Calculated properties

chalcopyrite CuGaS2 [I-42d] | an optimally tuned hybrid with spin-orbit coupling | computed band gap: 2.33 eV; vs lab value: band gap 2.48 eV (chalcopyrite, polycrystal, 300 K, direct, photoacoustic spectroscopy)
Cu2BeSiTe4 [I-42m] | HSEsol | computed band gap: 0.87 eV
β-BiFeO3 | DFT-HSE06 | computed band gap: 2.94 eV
K2CaP2O6 [C2/m] | DFT-HSE06 | computed band gap: 6.58 eV
KInSe2 [I-42d] | DFT-r2SCAN | computed band gap: 1.87 eV; vs lab value: KInSe2 (C2/c): optical gap 2.71 eV (at an unstated temperature, from a Tauc plot of absorption, on a film)
CaFe2O4-type SrIn2O4 | r²SCANh | computed band gap: 3.44 eV; vs lab value: optical gap 3.8 eV (from a Tauc plot, at an unstated temperature, by diffuse reflectance, on a powder)
Yb2ZnSe4 [Fd-3m] | DFT-HSE06 | computed band gap: 1.21 eV
Y2B3C2 [Cmmm] | optB86b-vdW | computed band gap: 0.00 eV